Formula  Symmetry  System  Method  Remark  Result  experimental value
KBiSn₂O₆  Amm2  -2% axial strain in the [010] direction  LDA  -  computed min. direct gap 1.314 eV  -
Ge₂SiN₄  R3m  -  PBEsol  -  a 5.710 Å; c 13.97 Å; calculated density 5.793 g/cc; average distance from each atom to its closest neighbor 1.867 Å; shortest bond length from Ge to its first coordination sphere 1.856 Å; maximum distance from Ge to its first-shell neighbors 2.005 Å  -
CaPbO3  I4/mcm  -  HSE06@PBE  -  computed min. direct gap 0.960 eV  -
Ge₃BiGaTe₆  R3m  -  rev-vdW-DF2  -  V/N 29 Å3/atom  -
Sr₃HfCr₂O₉  C2/m  -  PBE+U  -  formation energy from the elements -3.0 eV atom⁻¹  -
ZnO (zinc oxide)  -  (0001) biaxial strain, ε = -0.75%  Tersoff (force field)  -  V/N 12 Å3/atom  unstrained ZnO (P63mc): volume 11.80 Å³/atom (diffraction)
TiZrNTe₂  -  2D sheet  r2SCAN  -  computed band gap 0.0 eV  -
ordered Sn₀.₅Ge₀.₅O  P4mm  -  PBEsol  -  computed min. direct gap 1.744 eV  -
MnCo₇  P4/mmm  -  MEAM (force field)  -  bulk elastic modulus 193 GPa  -
VNbO₄  P2₁  -  HSE06  -  maximum site-projected spin moment 1.823 Bohr magnetons  -
fluorite-type cobalt disilicide  Fm3̄m  at p = 3 GPa  PBE  without LO-TO splitting  highest-frequency Γ mode without LO–TO splitting 345 1/cm  -
MgHgZnTe₃  P3m1  (0001) biaxial strain, ε = -4.5%  PBE  -  E(ε) − E(0) 30.98 meV atom⁻¹; average in-plane normal stress (+ tensile, − compressive) -3.413 GPa  -
Y₂MgSnO₆  P4/mmm  -  PBEsol  -  calculated density 5.750 g/cc; average distance from each atom to its closest neighbor 2.070 Å; a 3.894 Å; c 7.940 Å; mean distance between the yttrium site and the 12 closest atoms 2.783 Å  -
L12 TiPt3  Pm-3m  -2.4% biaxial strain in the (001) plane  MACE-MPA-0 (machine-learned potential)  without LO-TO splitting  highest-frequency Γ mode without LO–TO splitting 203 1/cm  -
GeNbCSn  Pmm2  -  r2SCAN  -  calculated density 6.251 g/cc; average distance from each atom to its closest neighbor 2.254 Å; a 3.294 Å; b-axis length 3.780 Å; c 6.320 Å; mean distance between the niobium site and the 2 closest atoms 2.083 Å  -
MoWO6  P4/mmm  +1% biaxial strain in the (001) plane  PBEsol  without LO-TO splitting  highest-frequency Γ mode without LO–TO splitting 942 1/cm  -
LuYAl₂O₆  P4/mmm  -  revPBE  -  computed min. direct gap 3.721 eV  -
Na₂HgI₄  I4̄  (001) biaxial strain, ε = +1%  HSE06@PBE  -  computed min. direct gap 3.212 eV  -
MoVN₂  Pmm2  -  PET-OMat-S (machine-learned potential)  -  V/N 9 Å3/atom  -
BaCaTi₂O₆  P4/mmm  ε = +1% along [110], all other strain components zero  PBEsol  -  CBM effective mass 0.56 m_0  -
cubic barium titanate  -  (001) biaxial strain, ε = +1.6%  PBE  -  V/N 13 Å3/atom  unstrained BaTiO3 (Pm-3m): volume 13.61 Å³/atom (diffraction)
CoNi₃B₂  Fmm2  +3% axial strain in the [001] direction  PBE  -  maximum distance from Co to its first-shell neighbors 2.707 Å; average lateral strain -0.856 %  -
4H-silicon carbide  -  -  PBEsol  -  minimum optical phonon frequency ω_min at the Γ point (imaginary modes negative) 187.9 1/cm  -
CoNiSn₂  P4/mmm  -  PBE  -  calculated density 9.209 g/cc; average distance from each atom to its closest neighbor 2.746 Å; a 3.170 Å; c 6.371 Å; mean distance between the tin site and the 14 closest atoms 2.932 Å  -
ZrTa₇C₈  I4/mmm  -  MACE-MPA-0 (machine-learned potential)  -  bulk elastic modulus 368 GPa  -
LiRuSc2  Fm-3m  -  PBEsol  -  calculated density 4.885 g/cc; average distance from each atom to its closest neighbor 2.796 Å; a 6.456 Å; mean distance between the ruthenium site and the 8 closest atoms 2.796 Å  -
YNbCu₂Si₄  P4mm  -  PET-MAD-S 1.6 (machine-learned potential)  -  formation energy from the elements -0.4 eV atom⁻¹  -
KBi₄O₆I  P6/mmm  -  MACE-MPA-0 (machine-learned potential)  without LO-TO splitting  highest-frequency Γ mode without LO–TO splitting 583 1/cm  -
HfMoCN  R3m  -  PW91  doubtful: it includes the strain energy of another functional's geometry  formation energy from the elements -0.8 eV atom⁻¹  -
Ba2Hg3As2O2  I4/mmm  -  r2SCAN  doubtful: it includes the strain energy of another functional's geometry  formation energy from the elements -1.0 eV atom⁻¹  -
TiTaNbCo₉  Amm2  -  PET-OMat-S (machine-learned potential)  -  formation energy from the elements -0.2 eV atom⁻¹  -
VAsBr  Cmmm  at p = 4 GPa  PBEsol  -  maximum distance from Br to its first-shell neighbors 2.533 Å; dilatation ΔV/V -5.119 %  -